First-principles data

| Formula | Symmetry | Theory | Result | lab value |
|---|---|---|---|---|
| Sr5Ga2 | C2/c | DFT (r2SCAN) | site moments (Ga) 0.22 μB | - |
| HfTa2Co9 | R-3m, No. 166 | DFT (r2SCAN) | site moments (Hf) -0.31 μB | - |
| K2RuBr2F4 | C2/m | DFT (r2SCAN) | site moments (Ru) 1.18 μB; site moments (F) 0.07 μB | - |
| VNi4Pt3 | I4/mmm, No. 139 | DFT (r2SCAN) | site moments (V) -1.00 μB; site moments (Ni) 0.30 μB | - |
| NiPdPtAl | I-4m2, No. 119 | DFT (r2SCAN) | site moments (Ni) 0.59 μB | - |
| KPbPuCl6 | P42nm, No. 102 | r2SCAN+U | site moments (Pu) 4.73 μB | - |
| LaScGe | I4/mmm, No. 139 | DFT (r2SCAN) | site moments (La) 0.26 μB; site moments (Sc) 0.23 μB; site moments (Ge) -0.05 μB | - |
| LaTiGe | I4/mmm, No. 139 | DFT (r2SCAN) | site moments (La) 0.26 μB; site moments (Ti) 1.04 μB; site moments (Ge) -0.09 μB | - |
| NiWO(PO4)2 | Pnma, No. 62 | r2SCAN+U | site moments (Ni) 1.71 μB | - |
| Ba2CaFeO6 | Fm-3m, No. 225 | r2SCAN+U | site moments (Fe) 2.57 μB; site moments (O) 0.17 μB | - |
| copper selenate | C2/c, No. 15 | DFT (r2SCAN) | site moments (Cu) 0.69 μB | CuSeO4 (Pnma): ordered moment 0.9 μB (for Cu, give or take 0.1, at 7.2 K, by neutron diffraction, on a powder) |
| Sr8AuGa2 | Cm, No. 8 | DFT (r2SCAN) | site moments (Au) -0.03 μB; site moments (Ga) -0.07 μB | - |
| NpAm2O6 | P-3m1 | r2SCAN+U | site moments (Np) 2.53 μB; site moments (Am) 4.92 μB | - |
| Ni(IO3)2·4H2O | P21/c, No. 14 | r2SCAN+rVV10 | site moments (Ni) 1.68 μB | - |
| Na2TcO4 | Fd-3m, No. 227 | DFT (r2SCAN) | site moments (Tc) 0.47 μB; site moments (O) 0.04 μB | - |
| RbNpVO6 | C2 | r2SCAN+U | site moments (Np) 0.81 μB | - |